tetragonal PbPd2La2 (P4/mbm, no. 127) by r²SCAN => bulk modulus 76 GPa
orthorhombic Ba2PN3 (Cmcm, no. 63) by r²SCAN => bulk modulus 89 GPa
monoclinic VNb2S4 (P21/m, no. 11) by r²SCAN => bulk modulus 79 GPa
rhombohedral Mo6InSe2S6 (R-3, no. 148) by r²SCAN => bulk modulus 62 GPa
monoclinic P2O3 (diphosphorus trioxide) (P21/c, no. 14) by r²SCAN => bulk modulus 14 GPa
InN (Pm-3n) by r2SCAN+rVV10 => bulk modulus 114 GPa [experiment: InN (wurtzite, P63mc): bulk modulus = 140 GPa (X-ray)]
triclinic Ru2Hf2La3SrO12 (P1, no. 1) by r²SCAN => bulk modulus 180 GPa
rhombohedral Rh4In3Li2NaF24 (R-3, no. 148) by r²SCAN => bulk modulus 54 GPa
orthorhombic VZr2CrN4 (Imma, no. 74) by r²SCAN => bulk modulus 240 GPa
orthorhombic Co4Th7Ge2Si7 (Cmmm, no. 65) by r²SCAN => bulk modulus 104 GPa
ScNbFeAl3 (Cm) by r²SCAN => bulk modulus 125 GPa
Cu2ZnGeO4 (P2/c) by r²SCAN => bulk modulus 159 GPa
rhombohedral Al4AgBaSi2 (R-3m, no. 166) by r²SCAN => bulk modulus 69 GPa
monoclinic ReW (P21/m, no. 11) by r²SCAN => bulk modulus 350 GPa
NaZr2N2Cl2 (R-3m) by r²SCAN => bulk modulus 80 GPa
tetragonal Ba8O15 (I4mm, no. 107) by r²SCAN => bulk modulus 75 GPa
cubic Rh2ZrMg (Fm-3m, no. 225) by GGA-PBEsol => bulk modulus 166 GPa
tetragonal BiAlNb6 (P4/nmm, no. 129) by r²SCAN => bulk modulus 83 GPa
monoclinic Nb4TiHf2C5 (C2/m, no. 12) by r²SCAN => bulk modulus 220 GPa
monoclinic nickel diphosphide by r2SCAN+rVV10 => bulk modulus 123 GPa
orthorhombic Ge2Nb5S10 (Cmcm, no. 63) by r2SCAN+rVV10 => bulk modulus 68 GPa
Rb2Na3InO4 (Pnnm) by r2SCAN+rVV10 => bulk modulus 51 GPa
orthorhombic Ru2CaGe2 (Fddd, no. 70) by r²SCAN => bulk modulus 106 GPa
Ni2Zr25Br48 (R3m) by r2SCAN+rVV10 => bulk modulus 36 GPa
triclinic Cr5Co4O19 (P-1, no. 2) by r2SCAN+U+rVV10 => bulk modulus 5 GPa
trigonal Bi7Mg8 (P-3m1, no. 164) by r2SCAN+rVV10 => bulk modulus 42 GPa
hexagonal Ni5Zr (P6/mmm, no. 191) by r²SCAN => bulk modulus 201 GPa
WCoIr2 (Cmcm) by r²SCAN => bulk modulus 317 GPa
CuPdSi2O6 (Pmna) by r2SCAN+U+rVV10 => bulk modulus 55 GPa
orthorhombic calcium metagermanate perovskite by GGA-PBEsol => bulk modulus 184 GPa [experiment: bulk modulus = 194 GPa (orthorhombic perovskite, single crystal, high-pressure single-crystal X-ray diffraction)]
monoclinic ordered Cd0.25Zn0.75GaSbTe (Cm, no. 8) by r2SCAN+rVV10 => bulk modulus 52 GPa
α-dicesium molybdate (Pnma, no. 62) by r2SCAN+U+rVV10 => bulk modulus 26 GPa